Computed values

* GeSc2Te4 (space group Cmme): GGA-PBEsol (remark: doubtful: it includes the strain energy of another functional's geometry) energy relative to the I-4m2 order 8.359 meV/atom
* orthorhombic Zn5Se4Te (space group Imm2, No. 44): HSE computed smallest direct gap 2.051 eV
* tetragonal KMgSb (space group P4/nmm, No. 129): LDA volume 29.9 Å³ per atom; vs expt.: volume 31.65 Å³/atom (diffraction)
* monoclinic AgCu3As4S4 (space group Pm, No. 6), -2% biaxial strain parallel to (001): GGA-PBEsol longest distance from Cu to its first shell of neighbours 2.379 Å, strain normal to the (001) plane 1.731 %
* hexagonal CdS (space group P-6m2, No. 187): LDA density of states within about 0.4 eV of the Fermi level 0.241 states/eV per atom
* trigonal TaWSSe3 (space group P3m1, No. 156), -3.6% biaxial strain parallel to (11-20): rVV10 computed band gap 0.00 eV
* tetragonal YScN2 (space group P4/mmm, No. 123): rev-vdW-DF2 formation energy -2.01 eV per atom
* monoclinic HfNbCN (space group C2, No. 5): SevenNet-l3i5 (machine-learned potential) bulk modulus 252 GPa
* 4H-ZnS, P63mc before relaxation: GGA-PBE lowest optical phonon at the zone centre (negative if imaginary) 55.68 cm⁻¹, mean electronic relative permittivity 5.884, long-wavelength refractive index (mean over directions) 2.426, birefringence (extraordinary less ordinary index) 0.010; vs expt.: ZnS (phase not stated): refractive index 2.356 (Ag-activated); ZnS (wurtzite, P63mc): size of the birefringence 0.004 (single crystal, at 1400 nm); ZnS (zincblende, F-43m): electronic permittivity 5.14
* rhombohedral La4Zr3O12 (space group R-3, No. 148), +0.5% biaxial strain parallel to (0001): GGA-PBEsol hole mass (harmonic mean over directions) 1.087 m_e, energy relative to the unstrained cell 0.687 meV/atom, mean in-plane stress, positive in tension 1.721 GPa
* rhombohedral Sn3SSe5 (space group R3, No. 146): PET-OMAD-S+D3(BJ) (machine-learned potential) elastic constant C44 15.97 GPa, Poisson's ratio (Hill average) 0.303
* tetragonal TiVO4 (space group I-4m2, No. 119): GGA-PBE density 3.978 g/cm³, mean distance to the nearest neighbour 1.928 Å, lattice constant a 3.770 Å, lattice constant c 9.562 Å, shortest distance from V to another atom 1.921 Å
* tetragonal ScInN2 (space group P4/mmm, No. 123): LDA (remark: doubtful) electron effective mass 0.22 electron masses
* monoclinic In4Sb2STe8 (space group C2/m, No. 12): PET-MAD-S 1.6 (machine-learned potential) (remark: doubtful: it includes the strain energy of another functional's geometry) formation energy -0.35 eV per atom
* SnGe (space group P2/c): PBEsol+SOC (remark: doubtful) mean Fermi velocity 9.742 10⁵ m/s
* tetragonal CuMnSb (space group I-4m2, No. 119), +1.5% biaxial strain parallel to (110): GGA-PBEsol volume 18.0 Å³ per atom
* trigonal Sn4S7Se (space group P3m1, No. 156): r2SCAN+D3(BJ) volume 23.4 Å³ per atom
* tetragonal Sn3Si2C (space group I-4m2, No. 119): LDA computed band gap 0.00 eV
* orthorhombic BaC8 (space group Fddd, No. 70): GGA-PBE (remark: doubtful) lattice constant c 20.75 Å, mean distance from the Ba site to its 12 nearest neighbours 2.982 Å
* monoclinic FeNiO2 (space group C2/m, No. 12), +1% biaxial strain parallel to (100): MACE-MPA-0 (machine-learned potential) (remark: doubtful) energy relative to the unstrained cell 1.825 meV/atom, mean in-plane stress, positive in tension 2.851 GPa
* CoNiBr4, atomically thin sheet, in-plane ε_xx = ε_yy = +1.5%: GGA-PBE ionization energy 6.14 eV
* orthorhombic Zn2AgBiO4 (space group Pmc2_1, No. 26), (001) biaxial strain, ε_∥ = +4.5%, ε_⊥ = 0: GGA-PBEsol density of states within about 0.4 eV of the Fermi level 0.330 states/eV per atom, energy relative to the unstrained cell 29.22 meV/atom, mean in-plane stress, positive in tension 7.048 GPa
* tetragonal ScSi2NbO8 (space group I-4m2, No. 119): MACE-MPA-0+D3(BJ) (machine-learned potential) elastic constant C44 83.44 GPa, Poisson's ratio (Hill average) 0.311, longitudinal speed of sound in a polycrystal 8.902 km/s, transverse speed of sound in a polycrystal 4.662 km/s, elastic Debye temperature 705.4 K
* trigonal MgSnN2 (space group P3m1, No. 156), (0001) biaxial strain, ε_∥ = -3%, ε_⊥ = 0: MACE-MPA-0+D3(BJ) (machine-learned potential) (remark: without LO-TO splitting) highest zone-center phonon 683 cm⁻¹